* Zr₂MoRh (space group No. 225): HSE06 V/N 17.7 Å^3/atom
* Sn₃Se₂Te (space group No. 11): r²SCAN V/N 29.2 Å^3/atom
* Mg₅ZnO₆ (space group No. 123), biaxially strained by +2% in the (001) plane: PBEsol V/N 9.7 Å^3/atom
* LiIrSe₂ (space group No. 164): PBEsol V/N 17.7 Å^3/atom
* Ir (space group Cmcm): HSEsol+SOC V/N 13.8 Å^3/atom [measured: Ir (Fm-3m): volume 14.15 Å³/atom (diffraction)]
* BaPt₄Al (space group No. 216): optB86b-vdW V/N 19.2 Å^3/atom
* ZrTaV₂Ge₂ (space group No. 99): HSE06 V/N 15.8 Å^3/atom
* CoNiGeSi (space group No. 26): PBEsol V/N 12.3 Å^3/atom
* GaSnSbTe₄ (space group No. 160): rVV10 V/N 32.0 Å^3/atom
* chalcopyrite AgGaS₂: r²SCAN V/N 21.5 Å^3/atom [measured: volume 21.15 Å³/atom (diffraction)]
* RbAlSbH (space group P3m1): GAM V/N 28.5 Å^3/atom
* CaIn2O4 (space group Cmcm), +1.5% biaxial strain in the (100) plane: r²SCAN V/N 12.9 Å^3/atom
* Hf₃Zn₂In (space group No. 123), -0.5% strain applied along the [001] axis: r²SCAN V/N 18.9 Å^3/atom
* Cu₂Ag (space group No. 164): HSE06 V/N 14.1 Å^3/atom
* CrP4 (space group Immm): PET-OMat-S (machine-learned potential) V/N 17.8 Å^3/atom
* CoPt₂Pd₂ (space group No. 107): r²SCAN V/N 14.4 Å^3/atom
* CaAlNi4 (space group F-43m): HSEsol V/N 13.0 Å^3/atom
* ScAu₅Si (space group No. 123): PBEsol V/N 17.6 Å^3/atom
* Mg₂Pb₂SnS₅ (space group No. 160), 3 GPa: r²SCAN+SOC V/N 21.6 Å^3/atom
* ordered Mg₀.₅Zn₀.₅O (space group No. 115): LDA V/N 11.5 Å^3/atom
* CuAl2-type In₂Cu (space group No. 140): r²SCAN V/N 19.5 Å^3/atom
* K2SrOsO6 (space group Fm-3m): r²SCAN V/N 15.7 Å^3/atom
* SnTe2 (space group I4/mmm): SCAN+rVV10 V/N 31.3 Å^3/atom
* ordered Hf₀.₇₅Ti₀.₂₅O₂ (space group No. 12): HSE06 V/N 12.0 Å^3/atom
* Al₂SeSCl₂ (space group No. 2): HSE06+D3 V/N 26.5 Å^3/atom
* CsPdCl₃ (space group No. 12): PBEsol V/N 32.1 Å^3/atom
* KS (space group No. 71): SCAN+rVV10 V/N 31.8 Å^3/atom
* LaFeSi3 (space group I4mm): r²SCAN V/N 17.0 Å^3/atom
* MgNiCuSn (space group F-43m): r²SCAN V/N 14.9 Å^3/atom
* ordered Ga₀.₅Al₁.₅PBi (space group No. 160): PBEsol V/N 25.7 Å^3/atom
* In2Ga2PSb3 (space group P3m1): r²SCAN+SOC V/N 29.8 Å^3/atom
* Ti₂NbMoN₂ (space group No. 44): PBEsol V/N 12.5 Å^3/atom